DFT results

- Mo3Ga3GeSi2 (space group C2): r²SCAN mean atomic volume 14.5 Å³/atom
- NaGaGeSe4 (space group I-4): HSEsol calculated direct band gap 3.15 eV, calculated density 4.31 g/cc, decomposition energy (negative if stable) 22 meV per atom
- LaPdZn4Ge2 (space group P4/mmm): r²SCAN mean atomic volume 18.6 Å³/atom
- PbFCl-type BaClF: r2SCAN+rVV10 K0 50 GPa [observed: bulk modulus 44 GPa (single crystal, 298 K, ultrasonic pulse echo and Brillouin scattering)]
- ordered Zr2.5Ti0.5O (space group Pmm2): r²SCAN mean atomic volume 17.0 Å³/atom
- Rb2PbCl4 (space group I4/mmm): r2SCAN+rVV10 ΔHf -1.87 eV per atom
- Mn3Cr2Se6 (space group P-3m1): r2SCAN+rVV10 calculated bandgap 0.22 eV
- Pb5O4S (space group P4/nmm): r2SCAN+rVV10 mean atomic volume 21.5 Å³/atom
- Mg2Rh3Bi (space group P-3m1): r²SCAN magnetic moment per atom 0.00 μB/atom
- TaNiIr2 (space group Cmcm): r²SCAN calculated density 18.42 g/cc, decomposition energy (negative if stable) 33 meV per atom, E_coh per atom 7.30 eV per atom, electronic density of states at the Fermi level N(EF) 0.51 per eV per atom
- LiPt2Zn (space group P4/mmm): r²SCAN modulus of elasticity in shear 62 GPa, Young's modulus 163 GPa
- LiCaBO3 (space group P-1): r²SCAN ΔHf -2.86 eV per atom
- B2O3 (space group C2): r²SCAN mean atomic volume 27.3 Å³/atom [observed: B2O3 (P3121): volume 9.05 Å³/atom (diffraction)]
- ReCl4 (space group P21212): a test of r2SCAN+rVV10's magnetic order (no splitting calculated) average altermagnetic splitting ⟨ΔE⟩ from HSE06 0.000 eV
- chalcopyrite CuFeS2, share: 10: HSE06 with 10% exact exchange Eg (HSE06, α = 10%) 0.57 eV [observed: band gap 0.53 eV (chalcopyrite)]
- U10C2S3 (space group P-3m1): r²SCAN (remark: the magnetic order is undecided) magnetic moment per atom 0.07 μB/atom
- LiVCo2 (space group Fm-3m): PBE ΔHf -0.04 eV per atom
- MgIrO3 (space group R-3): r²SCAN calculated density 8.25 g/cc, decomposition energy (negative if stable) 141 meV per atom, E_coh per atom 5.09 eV per atom, electronic density of states at the Fermi level N(EF) 0.23 per eV per atom
- CoFe3O6 (space group Cm): r2SCAN+U calculated direct band gap 1.57 eV
- MnCo3C (space group Pm-3m), double counting: fixed, kelvin: 600: PBEsol+DMFT at 600 K with a fixed double counting, paramagnetic DMFT gap in the paramagnetic phase 0.0 eV, largest long-lived local moment along one axis in paramagnetic DMFT 4.0 μ_B, highest DMFT-calculated instantaneous local moment along the quantization axis 4.06 μ_B
- NaRuWO6 (space group F-43m): r²SCAN magnetic moment per atom 0.00 μB/atom
- Mn2GeRuO6 (space group R3), transition: Curie: PBE+U linear response paramagnetic Curie temperature θp from linear-response theory -264 K, linear-response magnon bandwidth W 193 meV, Dsw (linear response) 104 meV Å²
- ScAu2Ga (space group Fm-3m): r²SCAN K0 120 GPa
- orthorhombic perovskite CuSeO3: r²SCAN calculated density 5.37 g/cc, decomposition energy (negative if stable) 15 meV per atom, E_coh per atom 3.76 eV per atom